Calculated properties

LDA predicts that AlB2-type HfB2 (P6/mmm) has a density of states within about 0.2 eV of the Fermi level of 0.102 states/eV per atom. PW91 gives Sr2Fe2OS2F2 (I4/mmm) (spins ferromagnetic) a density of states within about 0.2 eV of the Fermi level of 0.404 states/eV per atom, a spin polarisation near the Fermi level of -41.23 % and a largest spin moment on one atom of 3.264 μB. As measured, Sr2Fe2OS2F2 (I4/mmm) has an ordered moment of 3.3 μB (for Fe, give or take 0.1, taking the structure to be a non-collinear two-k one, at 12 to 20 K, by neutron diffraction, on a powder). PBEsol predicts that Nb<sub>2</sub>EuO<sub>6</sub> (P4/mmm) (+2% strain along [001], no Poisson relaxation) (remark: doubtful) has a density of states within about 0.2 eV of the Fermi level of 0.562 states/eV per atom and a spin polarisation near the Fermi level of 79.89 %. PBEsol predicts that Ga<sub>4</sub>NP<sub>2</sub>As (Amm2) (external pressure of 8 GPa) has a density of states within about 0.2 eV of the Fermi level of 0.088 states/eV per atom.